Computed values

Compound; Space group; Case; Theory; Remark; Result; observed
trigonal PdNi2InSb; P3m1; -; AM05; without LO-TO splitting; maximum zone-center phonon frequency (no LO-TO splitting) 277 1/cm; -
orthorhombic Ti2SnGeO8; Cmmm; -; r²SCAN; -; "transverse acoustic velocity v_T in polycrystalline form 4.703 km s⁻¹; Debye characteristic temperature from elastic data 709.9 K"; -
L12 PdCu3; -; -; LAK; -; volume per atom 13.4 Å^3/atom; volume 12.56 Å³/atom (diffraction)
rhombohedral AgNO3; R-3c; -; HSE06+BSE; -; "ground-state direct-exciton binding energy 1.945 eV; lowest dipole-allowed exciton energy 3.083 eV"; -
K2CdGeSe4; I-4; -; LDA; -; m_e* 0.24 mₑ; -
trigonal Nb2Ru; P-3m1; 4 GPa; HSE; -; mean density of states in a window of roughly ±0.2 eV centred on E_F 0.316 states/eV per atom; -
monoclinic Al3Ga2NPAs3; Cm; -; r²SCAN; -; volume per atom 19.5 Å^3/atom; -
hexagonal YRh2Zn3; P6/mmm; -; r²SCAN; -; resistivity ρ at 300 K 16.1 μΩ-cm; -
HfCu2; P6/mmm; +0.75% biaxial strain in the (0001) plane; r²SCAN+SOC; doubtful; strain energy per atom 1.387 meV/atom; -
RhCu3; P-6m2; -; GGA-PBEsol; -; bulk modulus B 194 GPa; -
rhombohedral YCdNS; R-3m; constrained to the YZnNS lattice; HSE06+D3(BJ); -; computed band gap 1.27 eV; -
orthorhombic AlBiO4; Cmmm; -; HSE12; -; volume per atom 10.9 Å^3/atom; -